DFT results

Task: estimate the WC result for Zr2Nb in I4/mmm (on the lattice of Ta2Nb).
Answer: calculated Eg 0.00 eV

Q: What does B1WC give for ScInSe2 in P63/mmc, no. 194 (biaxial ε∥ = -1%, (0001) plane)?
A: The E_strain is 1.698 meV/atom and the half-trace of the in-plane stress tensor (compression negative) is -0.962 GPa.

Task: estimate the PBEsol result for Ba3MoO6 in C2/m, no. 12.
Answer: static dielectric constant ε0 41.4

Task: estimate the r2SCAN0 result for Mg5ZnSe2Te4 in P3m1, no. 156.
Answer: volume per atom 29.9 Å^3/atom

Q: What does PBEsol+DMFT give for AlNiP in P-6m2, no. 187?
A: The largest paramagnetic-state d-shell local moment at long times is 0.017 Bohr magnetons, the maximum instantaneous local moment of a d shell is 0.966 Bohr magnetons and the quasiparticle mass enhancement factor m*/mb is 1.091.

Q: What does r2SCAN give for IrAl7 in Pmmm?
A: The volume per atom is 15.1 Å^3/atom.

Q: What does optB88-vdW give for LiPd2In in Fm-3m, no. 225?
A: The volume per atom is 16.2 Å^3/atom.

Q: What does HSE06 give for SnGe4Si7 in P3m1, no. 156?
A: The calculated Eg is 0.28 eV.

Task: estimate the vdW-DF3-opt2 result for Hf2ReS3Te3 in P3m1, no. 156.
Answer: volume per atom 24.5 Å^3/atom

Q: What does MS-PBEl give for La4Cu3Zn in P4/mmm, no. 123 (at 8 GPa)?
A: The calculated Eg is 0.00 eV.

Q: What does r2SCAN give for MgB2S4 in I4/m?
A: The volume per atom is 17.5 Å^3/atom.

Q: What does r2SCAN give for PbSe in P21/m, no. 11 (at 1.5 GPa) (remark: without LO-TO splitting)?
A: The top zone-centre optical mode is 166 1/cm.

Q: What does RPA@r2SCAN give for half-Heusler TiPdSn in F-43m?
A: The formation enthalpy is -0.66 eV atom⁻¹.

Q: What does PBEsol give for Sc2SbBi in P63/mmc, no. 194 (at 1.5 GPa)?
A: The volume per atom is 25.0 Å^3/atom.

Task: estimate the HSE06 result for Sn2PbO6 in Cm, no. 8.
Answer: hole conductivity effective mass (directional harmonic mean) 2.624 m0, Voigt–Reuss–Hill shear modulus 49.85 GPa, Hill-averaged Young's modulus 132.5 GPa, highest Γ-point phonon frequency of the simulation cell 747.4 1/cm, energy of mixing ΔE_mix (reference states: PbO2 and SnO2, both in space group C2/m) 8.606 meV/atom and Voigt-Reuss-Hill Poisson ratio ν_VRH 0.329

Q: What does EAM (force field) give for PtAg8 in I4/mmm, no. 139?
A: The bulk modulus B is 104 GPa.

Task: estimate the HSE06 result for La2CoRh2Ni in C2/m (+1.6% uniaxial strain along [010]).
Answer: wavenumber of the lowest-lying optical phonon at the Brillouin zone centre (negative if imaginary) 84.45 1/cm

Q: What does PBEsol give for SrRhO6I in P312, no. 149?
A: The hole conductivity effective mass (directional harmonic mean) is 2.671 m0, the Voigt–Reuss–Hill shear modulus is 45.86 GPa, the Hill-averaged Young's modulus is 119.6 GPa, the elastic tensor component C11 is 216.3 GPa and the elastic tensor component C12 is 111.5 GPa.

Q: What does r2SCAN give for HgZn3STe3 in R3m (on the lattice of HgCd3STe3)?
A: The wavenumber of the lowest-lying optical phonon at the Brillouin zone centre (negative if imaginary) is -31.45 1/cm.

Task: estimate the HSE06 result for LaNaOS in P4/nmm (remark: doubtful).
Answer: hole conductivity effective mass (directional harmonic mean) 0.807 m0

Task: estimate the PBEsol result for Zr2Co in I4/mmm, no. 139.
Answer: longitudinal sound velocity vl (polycrystalline) 4.972 km/s, speed of sound (shear waves, polycrystal) 2.399 km/s and elastic Debye temperature θD 308.7 K
Experiment gives Zr2Co (I4/mcm) a Debye temperature of 260 K (polycrystal, calorimetric, T^3 term of low-temperature specific heat at 9 T). Experiment gives Zr2Co (tetragonal CuAl2-type, I4/mcm) a transverse speed of sound of 1.736 km/s (300 K, ultrasonic sound velocity).

Task: estimate the r2SCAN result for Rb2YScSe2S2 in P2/m.
Answer: volume per atom 27.6 Å^3/atom

Q: What does r2SCAN give for tetragonal TlInTe2 (at 3 GPa)?
A: The calculated Eg is 0.44 eV.
Experiment gives TlInTe2 (I4/mcm) at ambient pressure a band gap of 0.86 eV (indirect).

Task: estimate the HSE06 result for TiCrMo in Imma, no. 74.
Answer: calculated Eg 0.00 eV

Task: estimate the r2SCAN+SOC result for KNaAl2Po3Te in C2, no. 5.
Answer: volume per atom 33.3 Å^3/atom

Q: What does vdW-DF3-opt2 give for La4Ag3Zn in P4/mmm, no. 123?
A: The DOS within ~0.2 eV of EF is 1.038 states/eV per atom.

Task: estimate the LDA result for TiMoTe4 in Pmmn.
Answer: volume per atom 25.1 Å^3/atom

Q: What does WC give for MgZn2S2Se in I-4m2?
A: The formation enthalpy is -0.95 eV atom⁻¹.

Q: What does HSE06 give for Cu2Ga2S3Se in Cm, no. 8?
A: The calculated Eg is 1.23 eV.
In experiments on CuGaS1.5Se0.5 (alloy, I-42d), the optical gap is 2.14 eV (absorption).

Task: estimate the WC result for Au2In2Sb in P-3m1, no. 164 (remark: doubtful).
Answer: DOS within ~0.2 eV of EF 0.385 states/eV per atom

Task: estimate the rev-vdW-DF2 result for MnHfF6 in R-3, no. 148 (remark: doubtful: it includes the strain energy of another functional's geometry).
Answer: formation enthalpy -3.35 eV atom⁻¹

Q: What does PBEsol give for W2Se3Te in P-6m2, no. 187 (remark: doubtful: it includes the strain energy of another functional's geometry)?
A: The formation enthalpy is -0.40 eV atom⁻¹.